First-principles data

Crystal; Symmetry; System; experiment; Theory; Remark; Result
C15 LaRh2; Fd-3m; -; -; DFT (PBEsol); -; near-Fermi-level density of states (DOS, window half-width ≈ 0.2 eV) 0.501 states/eV per atom
Mn2SnS4; Cmmm; [010], [100] shear strain component = +0.75%; -; OFR2; -; calculated band gap 0.40 eV
Sc2CuAg; P4/mmm; -; -; OFR2; -; calculated band gap 0.00 eV
Li2Ga2Se3Te; C2; (010) in-plane biaxial strain of +2%; -; PET-OMat-S (machine-learned potential); -; "E_strain 3.227 meV per atom; average of the two in-plane principal stresses (tension taken as positive) 0.976 GPa"
Ti3Pt; Pm-3n; (111) in-plane biaxial strain of +2%; -; HSEsol+SOC; -; "near-Fermi-level density of states (DOS, window half-width ≈ 0.2 eV) 0.776 states/eV per atom; E_strain 7.083 meV per atom; average of the two in-plane principal stresses (tension taken as positive) 3.878 GPa"
Sr2ZnIn3; Cm; -; -; DFT (PBEsol); -; "min. optical phonon freq. at Γ (imag. as negative) 64.43 cm^-1; dimensionless electron–phonon coupling λ_el-ph 0.316; electron mean free path at room temperature 8.079 nm"
CuAlGaS3Br; Cm; [001], [010] shear strain component = +3%; -; DFT (PBEsol); without LO-TO splitting; highest phonon wavenumber at q = 0 (without LO–TO splitting) 449 cm^-1
KIn2ClBr2; I4/mmm; -; -; HSE06 hybrid DFT; -; Debye temperature Θ_D from the average sound velocity 134.2 K
Ba2RuH6; Fm-3m; -; -; HSE06 hybrid DFT; -; calculated band gap 3.21 eV
GePb2Si2C4Sn; P1; -0.5% uniaxial strain along [001]; -; HSE06 hybrid DFT; without LO-TO splitting; highest phonon wavenumber at q = 0 (without LO–TO splitting) 751 cm^-1
NiB; Cmcm; -; formation enthalpy -0.24 eV/atom (orthorhombic, 298 K); RPA@r2SCAN; -; enthalpy of formation -0.16 eV/atom
WSTe; R3m; at 1.5 GPa; -; DFT-LDA; -; calculated E_g (direct) 1.371 eV
K2SrGeCl6; R3; -; -; DFT (PBEsol); without LO-TO splitting; highest phonon wavenumber at q = 0 (without LO–TO splitting) 243 cm^-1
wurtzite AlN; P63mc; +1.5% shear strain between [0001] and [1-100]; AlN (F-43m): highest zone-centre phonon 646 cm⁻¹ (film, infrared spectroscopic ellipsometry); r2SCAN meta-GGA; without LO-TO splitting; highest phonon wavenumber at q = 0 (without LO–TO splitting) 743 cm^-1
CsLiCu2Br4; I222; +1% uniaxial strain along [100], other dimensions held; -; r2SCAN meta-GGA; without LO-TO splitting; highest phonon wavenumber at q = 0 (without LO–TO splitting) 304 cm^-1
Sc3InN4; Cmmm; -; -; r2SCAN meta-GGA; -; calculated E_g (direct) 1.163 eV
wurtzite MgTe; -; [11-20], [1-100] shear strain component = +4.5%; -; r2SCAN+D3(BJ)-ATM; -; "min. optical phonon freq. at Γ (imag. as negative) 39.26 cm^-1; one-third of the trace of the high-frequency dielectric tensor 4.969; direction-averaged n(0) 2.229"
GdTaO4; P2/c; (001) in-plane biaxial strain of -1%; -; rev-vdW-DF2+U; -; maximum spin magnetic moment on a single atom 6.842 μB
LuScHfC2; Imm2; -; -; HSE06 hybrid DFT; -; "near-Fermi-level density of states (DOS, window half-width ≈ 0.4 eV) 0.226 states/eV per atom; highest Γ-point phonon frequency of the simulation cell 636.6 cm^-1; E_mix (ref. Sc2HfC2 and Lu2HfC2, both Immm) 15.71 meV per atom"
TaNi3; P6_3/mmc; -; -; vdW-DF3-opt2; -; near-Fermi-level density of states (DOS, window half-width ≈ 0.2 eV) 0.507 states/eV per atom
Ba5SrS2Se4; C2/m; -; -; r2SCAN meta-GGA; -; volume per atom 34.6 Å³ per atom
HfTaIn4; P4/mmm; (001) in-plane biaxial strain of -1%; -; HSE06 hybrid DFT; -; "near-Fermi-level density of states (DOS, window half-width ≈ 0.2 eV) 0.344 states/eV per atom; E_strain 2.874 meV per atom; average of the two in-plane principal stresses (tension taken as positive) -2.075 GPa"
KCa2InBr6; R3; -; -; B1WC; -; volume per atom 34.0 Å³ per atom
NaBiSTe; R3m; -; -; DFT (PBEsol); -; volume per atom 27.5 Å³ per atom